DFT results

formula & symmetry & case & method & remark & result & lab value \\
\hline
Ge$_{8}$SSe$_{7}$ & Pm & As dopant on a Se site (site 3 of 5), 1-in-14 replacement & rVV10 & - & energy of substitution 1.31 eV & - \\
Pt-Ag compound PtAg$_{5}$ & P-62m & (10-10) facet, film thickness 8.5 Å & PBEsol & - & work function φ 4.35 eV & - \\
Ag$_{2}$SnSe$_{3}$ (silver tin selenide) & Cmc2$_{1}$ & (010) facet, film thickness 11.0 Å & r2SCAN+D3(BJ)-ATM & - & calculated E$_{g}$^dir 0.871 eV & - \\
Ag3Cu7 & P4/mmm & (101) surface, 8.4 Å film & PBEsol & - & mean density of states in a window of roughly ±0.2 eV centred on E$_{F}$ 0.328 states/eV per atom & - \\
HgPo & P3121 & - & TASK & - & CBM effective mass 0.95 m_0 & - \\
Mg-Ga-Sn compound Mg$_{14}$GaSn & Amm2 & neutral interstitial Mg, 32 atoms per supercell, pure elements as reference & r2SCAN & - & defect formation enthalpy ΔH$_{f}$ 1.33 eV & - \\
VW$_{4}$O$_{12}$ (vanadium tungsten oxide) & I4/mmm & - & r2SCAN+D3(BJ) & - & mean density of states in a window of roughly ±0.4 eV centred on E$_{F}$ 0.292 states/eV per atom; degree of spin polarisation around E$_{F}$ 27.54 %; largest on-site spin moment 2.105 Bohr magnetons & - \\
Sr$_{3}$BSbO$_{3}$ & P6$_{3}$/mmc & Se dopant on a Sb site, 1-in-6 replacement & WC & doubtful: it includes the strain energy of another functional's geometry & energy of substitution -0.19 eV & - \\
Co-Pt-Cu compound CoPtCu$_{2}$ & P4mm & (110) facet, film thickness 5.6 Å & HISS & - & calculated energy band gap 0.00 eV & - \\
Ba$_{2}$SrS$_{3}$ (barium strontium sulfide) & P-3m1 & (10-10) facet, film thickness 11.4 Å & LDA & - & ionization energy 3.96 eV & - \\
NaLi$_{2}$BiO$_{4}$ (sodium lithium bismuth oxide) & Fmmm & - & LDA & doubtful: it includes the strain energy of another functional's geometry & energy relative to the composition-weighted average of Li$_{3}$BiO$_{4}$ and Na$_{3}$BiO$_{4}$ in their I4/mmm forms 9.736 meV atom⁻¹ & - \\
In$_{4}$NP$_{3}$ & P3m1 & (11-20) facet, film thickness 10.0 Å & HSE06 & - & ionization energy 5.56 eV & - \\
Ti-In-Al compound Ti$_{3}$In$_{3}$Al$_{2}$ & P-62m & (10-10) facet, film thickness 6.4 Å & HSE06 & - & work function φ 3.76 eV & - \\
Cu-In compound CuIn$_{3}$ & P2$_{1}$/m & - & r2SCAN+D4 & - & volume 21.3 Å^3/atom & - \\
Cd3Pb2Sn3S8 & Pmm2 & - & PET-OMat-S (machine-learned potential) & - & ΔH$_{f}$ -0.45 eV per atom & - \\
BaCu$_{2}$O$_{2}$ (barium copper oxide) & I4$_{1}$/amd & - & r2SCAN & doubtful: two programs disagree under PBEsol & length of lattice vector c 10.06 Å & a = 5.722, c = 10.064 Å (diffraction) \\
Ca$_{2}$GeS$_{4}$ & Fddd & - & PBEsol & - & volume 24.3 Å^3/atom & - \\
Ti-Cu-Ag compound TiCu$_{2}$Ag$_{6}$ & Immm & - & EAM (force field) & - & modulus of rigidity (Hill average) 36.74 GPa; Hill Young's modulus E$_{H}$ 99.60 GPa; highest Gamma-point phonon wavenumber of the calculated cell 231.1 cm⁻¹; energy relative to the composition-weighted average of TiCu$_{8}$ and TiAg$_{8}$ in their I4/mmm forms 30.43 meV atom⁻¹; Voigt-Reuss-Hill Poisson ratio ν$_{VRH}$ 0.355; isotropic aggregate V$_{P}$ 4.186 km/s & - \\
Ge$_{3}$N$_{4}$ & P31c & Cu dopant on a Ge site (site 2 of 2), 1-in-12 replacement & optPBE-vdW & doubtful: it includes the strain energy of another functional's geometry & energy of substitution 4.50 eV & - \\
BSe & R-3m & 2D sheet, 4 ML & HSE06+D3(BJ) & - & freestanding-film absorptance A(589 nm) 0.000 %; freestanding-film absorptance A(193 nm) 45.89 % & - \\
YCuBC & P4/nmm & (100) facet, film thickness 5.3 Å & HISS & doubtful: it includes the strain energy of another functional's geometry & γ$_{surf}$ 2.08 J m-2 & - \\
Ag$_{3}$TeS$_{3}$ & P2$_{1}$/m & (001) facet, film thickness 8.1 Å & optB88-vdW & - & work function φ 5.14 eV & - \\
Ba$_{4}$SSe$_{3}$ & R-3m & neutral Se vacancy (site 2 of 2), simulation box of 32 atoms & PBEsol & doubtful: the moment doesn't fit the electron count, so bands are partly filled on this k-mesh & net spin magnetic moment per cell 1.332 Bohr magnetons; largest on-site spin moment 0.033 Bohr magnetons & - \\
CrSCl & Pmmn & 2D sheet, 1L nanosheet & PBEsol+DMFT & - & calculated energy band gap 1.15 eV & - \\